Computed values

crystal & symmetry & method & result & experiment \\
\hline
AlNO$_{4}$ & I$\bar{4}$ & LDA & shear modulus (Hill average) 26.57 GPa; Young's modulus (Hill average) 68.94 GPa; elastic constant C11 103.2 GPa; elastic constant C12 18.94 GPa; elastic constant C13 49.20 GPa & - \\
zinc-blende InSb & F-43m & MACE-MPA-0 (machine-learned potential) & shear modulus (Hill average) 16.91 GPa; Young's modulus (Hill average) 44.49 GPa; elastic constant C11 52.43 GPa; elastic constant C12 34.07 GPa; elastic constant C44 25.43 GPa; Poisson's ratio (Hill average) 0.316 & shear modulus 23 GPa (isotropic average), Young's modulus 61.9 GPa (zincblende, isotropic polycrystal average), C11 66 GPa (zincblende), C12 36.5 GPa (single crystal, 298 K, adiabatic), C44 31.32 GPa (single crystal, 0 K, ultrasonic pulses), Poisson's ratio 0.298 (isotropic average of measured elastic constants) \\
1T-hafnium diselenide & - & PBE+D3(BJ) & shear modulus (Hill average) 27.06 GPa; Young's modulus (Hill average) 65.17 GPa; elastic constant C11 120.1 GPa; elastic constant C12 23.51 GPa; elastic constant C13 8.90 GPa & - \\
Fe$_{3}$Co$_{2}$Pt & P$\bar{3}$m1 & MACE-MPA-0 (machine-learned potential) & shear modulus (Hill average) 64.78 GPa; Young's modulus (Hill average) 176.4 GPa; elastic constant C11 347.2 GPa; elastic constant C12 159.1 GPa; elastic constant C13 124.9 GPa; elastic constant C33 395.9 GPa & - \\
TaNbSb2 & Imm2 & PET-MAD-S 1.6 (machine-learned potential) & shear modulus (Hill average) 54.17 GPa; Young's modulus (Hill average) 141.2 GPa; Poisson's ratio (Hill average) 0.303; longitudinal speed of sound in a polycrystal 4.369 km/s; transverse speed of sound in a polycrystal 2.323 km/s; elastic Debye temperature 278.4 K & - \\
Y$_{2}$Sc$_{3}$N$_{5}$ & R$\bar{3}$m & PET-OMat-S+D3(BJ) (machine-learned potential) & shear modulus (Hill average) 139.0 GPa; Young's modulus (Hill average) 332.2 GPa; elastic constant C11 362.8 GPa; elastic constant C12 93.38 GPa; elastic constant C13 87.49 GPa; elastic constant C33 374.6 GPa & - \\
NaCl-type gallium nitride & - & r²SCAN & shear modulus (Hill average) 164.5 GPa; Young's modulus (Hill average) 403.4 GPa; elastic constant C11 375.5 GPa; elastic constant C12 180.5 GPa; elastic constant C44 233.6 GPa & GaN (P63mc): shear modulus 123 GPa (isotropic average of measured elastic constants), Young's modulus 295 GPa (nanoindentation) \\
InAlPSb & R3m & r²SCAN & shear modulus (Hill average) 32.95 GPa; Young's modulus (Hill average) 83.72 GPa; elastic constant C11 111.4 GPa; elastic constant C12 38.40 GPa; elastic constant C13 31.61 GPa & - \\